Calculated properties

| crystal | symmetry | system | experiment | functional | remark | result |
|---|---|---|---|---|---|---|
| Ti3Si | I4/mmm, no. 139 | using the Ti3Ge cell parameters | - | r²SCAN | - | lowest zone-center optical phonon frequency (negative if imaginary) 178.2 cm⁻¹; phonon-induced electrical resistivity parallel to the basal plane at 300 K 42.77 uOhm cm; c-axis ρe-ph at 300 K 63.33 uOhm cm; λe-ph 0.516; electron mean free path λ (300 K) 3.052 nm |
| FeAu2Sb | I4/mmm | - | - | HSE06 | not the ground state; doubtful | E_f 0.09 eV per atom |
| Cs2Be2Br3Cl3 | P1 | - | - | PBEsol | - | V/N 31.0 Å^3/atom |
| L10 MnIr | - | sheared by +5.4% between the [110] and [001] axes | - | rSCAN | - | net magnetic moment μ 0.00 μ_B/atom |
| ordered Sr0.75Ca0.25S | Pm-3m, no. 221 | - | - | SG4 | - | harmonic mean of the directional hole effective masses 0.488 m0; G_VRH 35.55 GPa; polycrystalline Young's modulus (Hill) 87.58 GPa; C11 125.6 GPa; C12 18.86 GPa; C44 26.93 GPa |
| TaZnGaMg | I-4m2 | - | - | HSE06 | without LO-TO splitting | ω_max(Γ) 319 cm⁻¹ |
| Pt2SiGe3 | P3m1 | - | - | MS0 | - | DOS within ~0.2 eV of EF 0.384 states/eV per atom |
| AuNi2Zn | I-4m2 | - | - | PBEsol | - | DOS within ~0.2 eV of EF 1.043 states/eV per atom; average Fermi velocity 2.430 10⁵ m/s; G_VRH 56.80 GPa; polycrystalline Young's modulus (Hill) 154.7 GPa; C11 229.0 GPa; C12 164.8 GPa |
| SnGe5Se5Te | P3m1, no. 156 | - | - | r²SCAN | - | V/N 25.2 Å^3/atom |
| Sr4AsSe2I | P2/m, no. 10 | - | - | r²SCAN | - | harmonic mean of the directional hole effective masses 0.509 m0; highest phonon frequency at q = 0 for the cell used in the calculation 168.2 cm⁻¹ |
| SrSnHgO2Br2 | Cm | on the lattice of SrSnHgO2Cl2 | - | HSE06 | - | computed direct gap Eg,dir 3.166 eV |
| CrNb3C4 | Pm-3m, no. 221 | biaxial ε∥ = +1%, (001) plane | - | HSE06 | - | V/N 10.9 Å^3/atom |
| Mg2BiSbO6 | R-3 | - | - | r²SCAN | - | computed direct gap Eg,dir 3.606 eV |
| In3Sb2 | P-3m1, no. 164 | - | - | WC | - | DOS within ~0.2 eV of EF 0.365 states/eV per atom |
| Mg3Sb2O8 | R-3m, no. 166 | - | - | revM11 | - | computed direct gap Eg,dir 9.103 eV |
| Al3CuSc3Ge2 | P-62m, no. 189 | - | - | r²SCAN | doubtful | DOS within ~0.2 eV of EF 0.489 states/eV per atom |
| MnCoNiTl | F-43m | - | - | LDA+SOC | - | computed electronic band gap 0.00 eV |
| ordered Ta0.5Nb1.5Se | P4mm, no. 99 | +3% equibiaxial strain in (001), other strain components zero | - | rVV10 | without LO-TO splitting | ω_max(Γ) 242 cm⁻¹ |
| KAs4O6Br | P6/mmm, no. 191 | - | - | PBEsol | - | G_VRH 15.51 GPa; polycrystalline Young's modulus (Hill) 41.15 GPa; C11 144.5 GPa; C12 56.11 GPa; C13 7.77 GPa |
| InGa5P3Bi3 | P3m1, no. 156 | - | - | MACE-MPA-0 (machine-learned potential) | - | E_f -0.07 eV per atom |
| TiLa2CaO6 | C2/m, no. 12 | - | - | PBEsol+U | - | computed direct gap Eg,dir 3.567 eV |
| B19 AuTi | - | biaxial ε∥ = +0.5%, (001) plane | unstrained AuTi (Pm-3m): volume 17.23 Å³/atom (diffraction) | rVV10 | - | V/N 17.6 Å^3/atom |
| Na3AgAu2F6 | C2/m | - | - | PBEsol | - | aggregate shear-wave velocity VS 1.357 km/s; Debye temperature ΘD from the average sound velocity 185.1 K |
| ordered Mg0.25Cd0.25Zn0.5S | P3m1, no. 156 | - | - | r²SCAN | - | harmonic mean of the directional hole effective masses 0.601 m0 |